Calculated properties

r2SCAN+D3(BJ) run on trigonal Se in P3221 finished: computed Eg^dir = 1.269 eV; vs measured: smallest direct gap = 1.95 eV (at an unstated temperature)
r²SCAN run on Y3TiO6 in P-62m, +2.25% biaxial strain in the (0001) plane finished: cell volume per atom = 17.6 Å³/atom
r²SCAN run on CaPbSn2O6 in Pmm2, same cell size and shape as CaPbZr2O6 finished: average nearest-neighbor distance = 2.144 Å, mean distance between the tin site and the 6 closest atoms = 2.098 Å
GGA-PBEsol run on TiWAl4 in Amm2, uniaxial [001] strain of +2% finished: maximum first-shell Ti–neighbour separation r_max = 2.959 Å, mean transverse strain ε_trans = -0.710 %
DFT-LDA run on CoNiSi in F-43m (remark: doubtful) finished: enthalpy of formation = -0.10 eV atom⁻¹
GGA-PBEsol run on CdMnTe2 in I-42d (remark: not the ground state) finished: total magnetic moment per atom = 1.25 μB per atom
LAK run on L21 TiFe2Sn, +1% equibiaxial strain in (001), other strain components zero finished: energy relative to the unstrained structure = 4.057 meV/atom, direction-averaged in-plane stress σip (positive for tension) = 4.692 GPa
DFT-LDA run on AgInAsCl in P3m1, -1% equibiaxial strain in (0001) finished: energy relative to the unstrained structure = 1.491 meV/atom, direction-averaged in-plane stress σip (positive for tension) = -0.904 GPa